{"formula": "AlIn3P4", "sg": "P-43m", "case": "-1% uniaxial strain along [111]", "xc": "GGA-PBEsol", "calculated smallest direct gap [eV]": 1.171, "experimental value": "AlIn3P4 (alloy, P63mc): band gap 2.05 eV (nanostructure, 300 K, cathodoluminescence)"}